Simulation summary

crystal & space group & case & method & remark & result & experiment \\
\hline
wurtzite gallium nitride & - & - & HSE06+D3(BJ) & - & computed bandgap energy 3.24 eV & band gap 3.4 eV (wurtzite, optical) \\
L12 Rh3Sc & - & - & r2SCAN+rVV10 & - & DOS near E_F (about ±0.4 eV) 0.844 states/eV per atom & - \\
Be & P63/mmc & +1.2% uniaxial strain along [0001] & r²SCAN & - & bulk resistivity × MFP, c direction 27.08 10⁻¹⁶ Ω m²; strain energy 1.452 meV/atom; longitudinal stress in uniaxial tension (+) or compression (−) 4.851 GPa & - \\
B2 RuTi & Pm-3m & - & PBEsol & - & DOS near E_F (about ±0.4 eV) 0.285 states/eV per atom & - \\
cesium strontium chloride (CsSrCl3) & Pm-3m, cubic & cell parameters taken from CsCdCl3 & r²SCAN & doubtful & direction-averaged hole mass m_h (harmonic mean) 1.629 mₑ & - \\
zinc-blende aluminum phosphide & F-43m, cubic & - & PBEsol & - & Hill-averaged Poisson ratio 0.275; Vickers hardness (empirical model) 6.947 GPa; longitudinal wave speed c_L in a polycrystal 7.931 km s⁻¹; shear sound speed (polycrystalline) 4.421 km s⁻¹; Debye temperature from elastic constants 536.0 K & Knoop hardness 500 kgf/mm², or 4.9 GPa (zincblende, 300 K), Debye temperature 687 K (300 K) \\
Ti2ZrC3 & P-3m1, trigonal & - & r²SCAN & - & ΔE_f -1.00 eV per atom & - \\
AlCuTi2 & P4/mmm, tetragonal & - & PBE & - & ΔE_f -0.25 eV per atom & - \\
antiperovskite Sr3NSb & - & - & GW (G0W0@PBE) & - & computed direct gap E_g,dir 0.493 eV & optical gap 1.15 eV (at an unstated temperature, by diffuse reflectance, on a powder) \\
Mg2CaSb2 & P-3m1, trigonal & -0.5% (0001) biaxial strain & PBEsol & without LO-TO splitting & top zone-centre optical mode 246 1/cm & - \\
MoNbN2 & Pmm2, orthorhombic & - & PBEsol & - & Hill-averaged Poisson ratio 0.256; longitudinal wave speed c_L in a polycrystal 8.515 km s⁻¹; shear sound speed (polycrystalline) 4.874 km s⁻¹; Debye temperature from elastic constants 742.0 K & - \\
HgY & Pm-3m, cubic & - & LDA & - & DOS near E_F (about ±0.4 eV) 0.970 states/eV per atom & - \\